monoclinic Ca1 Co1 Si2(1 0 0) (P21/m), spin polarisation off
functional: r2SCAN meta-GGA
specific surface energy: 1.11 J/m^2

cubic Cd1 Gd2 Se4(1 0 0) (Fd-3m)
functional: r2SCAN meta-GGA
remark: may be polar
specific surface energy: 0.62 J/m^2

orthorhombic Cr5 O12 (Pbcn)
functional: HSE06 hybrid DFT
theoretical smallest direct gap: 3.27 eV
ρ: 3.66 g/cc
energy relative to competing phases: 103 meV/atom

AgCuCdSiTe4 (I-4)
functional: r2SCAN+rVV10
shear modulus: 19 GPa
modulus of elasticity in tension: 50 GPa

orthorhombic Ge3 Y1 (Cmcm)
functional: r2SCAN meta-GGA
ρ: 6.15 g/cc
energy relative to competing phases: 41 meV/atom
DOS(EF): 0.30 per eV per atom

chalcopyrite ZnSiSb2(1 0 1)
functional: r2SCAN+rVV10
VBM depth below vacuum: 4.60 eV

GaSiO3 (P-31m)
functional: derived from r2SCAN and from AFQMC on cohesion (with the RPA's size correction)
atomization energy per unit volume calculated with AFQMC: 0.481 eV/Å³

monoclinic Ag2 Al2 S1 Te3 (C2)
functional: HSE06+D3
theoretical smallest direct gap: 2.25 eV
theoretical Eg^SOC: 2.13 eV
ρ: 5.31 g/cc
energy relative to competing phases: 46 meV/atom

triclinic Al11 N1 O15 (P1)
functional: r2SCAN+rVV10
cell volume per atom: 9.1 A^3/atom

K2GeTe4 (P21/c)
functional: r2SCAN+rVV10
ρ: 4.28 g/cc
energy relative to competing phases: 5 meV/atom
cohesive energy (E_coh): 2.93 eV atom⁻¹
experimental value: K2GeTe4 (monoclinic): density = 4.19 g/cm³ (X-ray density from lattice parameters)

trigonal potassium lithium sulphate
functional: diffusion Monte Carlo on cohesion (with LDA's fixed nodes)
DMC atomization energy per atom: 4.47 eV atom⁻¹

hexagonal hafnium(III) nitride (P63/mmc)
functional: r2SCAN meta-GGA
B0: 274 GPa
experimental value: HfN (rock salt, Fm-3m): bulk modulus = 306 GPa

cubic Be1 Ge1 Rh2 (Fm-3m)
functional: r2SCAN+rVV10
shear modulus: 93 GPa
modulus of elasticity in tension: 246 GPa

rhombohedral Ba1 Te2 Tl2 (R-3m)
functional: r2SCAN meta-GGA
high-frequency dielectric constant ε∞ (r2SCAN): 8.81

tetragonal Ga3 Mo1 Ru4 (I4/mmm)
functional: r2SCAN meta-GGA
ρ: 10.68 g/cc
energy relative to competing phases: -22 meV/atom
cohesive energy (E_coh): 5.25 eV atom⁻¹
DOS(EF): 0.27 per eV per atom

hexagonal Co5 Ni1 (P-62m)
functional: r2SCAN meta-GGA
shear modulus: 88 GPa
modulus of elasticity in tension: 235 GPa

chalcopyrite MgSnAs2
functional: r2SCAN+rVV10
cell volume per atom: 27.4 A^3/atom

rhombohedral magnesium carbodiimide (R-3m)
functional: r2SCAN meta-GGA
magnetization M: 0.00 μB/atom

magnesium aluminium oxide spinel
functional: the RPA on formation and cohesion (on r2SCAN's orbitals)
RPA cohesive energy: 5.88 eV atom⁻¹
formation energy E_f at the RPA level: -3.36 eV atom⁻¹
experimental value: cohesive energy = 6.101 eV per atom, formation enthalpy = -2299.1 kJ/mol (298.15 K, oxide melt solution calorimetry)

orthorhombic Al2 Mg1 N4 Si1 (Pmn21)
functional: derived from diffusion Monte Carlo on cohesion (with LDA's fixed nodes) and from the RPA on formation and cohesion (on r2SCAN's orbitals)
cohesive-energy deficit in the random-phase approximation (RPA): 0.22 eV atom⁻¹

cubic Ca1 Li1 Sb1 (F-43m)
functional: HSE06 hybrid DFT
theoretical band gap: 2.12 eV

YRuB2 (Pnma)
functional: r2SCAN meta-GGA
B0: 191 GPa

orthorhombic strontium dihydroxide (Pnma)
functional: HSE06 hybrid DFT
theoretical band gap: 6.00 eV

CuAl2-type Ta2Ni(1 1 1) (I4/mcm), spin polarisation off
functional: r2SCAN meta-GGA
specific surface energy: 2.95 J/m^2

orthorhombic C2 Ca1 O6 Sr1 (Pmc21)
functional: r2SCAN meta-GGA
cell volume per atom: 12.3 A^3/atom
experimental value: volume = 12.24 Å³/atom (diffraction)

orthorhombic Bi1 Br1 O2 Ra1(0 1 0) (Cmcm)
functional: r2SCAN+rVV10
VBM depth below vacuum: 6.32 eV

CaNi4O8 (R-3m)
functional: r2SCAN+DMFT at 600 K
proportion of states on the magnetic ions at the poorer edge of the DMFT band gap, defined as 0 if the gap is absent or set by a broad band: 0.00 %

monoclinic Ca1 Li1 Mg1 N3 Si1 (C2/m)
functional: diffusion Monte Carlo on cohesion (with LDA's fixed nodes)
DMC atomization energy per atom: 4.64 eV atom⁻¹

orthorhombic Hf2 Ni4 Si4 Zr1 (Immm)
functional: r2SCAN meta-GGA
shear modulus: 122 GPa
modulus of elasticity in tension: 301 GPa

tetragonal Cu1 In2 Li1 Se4(1 0 1) (I-4)
functional: r2SCAN meta-GGA
specific surface energy: 0.43 J/m^2

MnCo2Ga4 (P4/mmm)
functional: r2SCAN meta-GGA
remark: the magnetic order is undecided
largest atomic magnetic moment: 3.10 μB
μ_0M_s: 0.00 T
magnitude of the spin polarization at the Fermi level: 0.00 %
energetic preference for ferromagnetism over the lowest-lying alternative ordering: -2 meV per magnetic atom

Sr3Y4O9 (R32)
functional: HSE06 hybrid DFT
theoretical band gap: 4.98 eV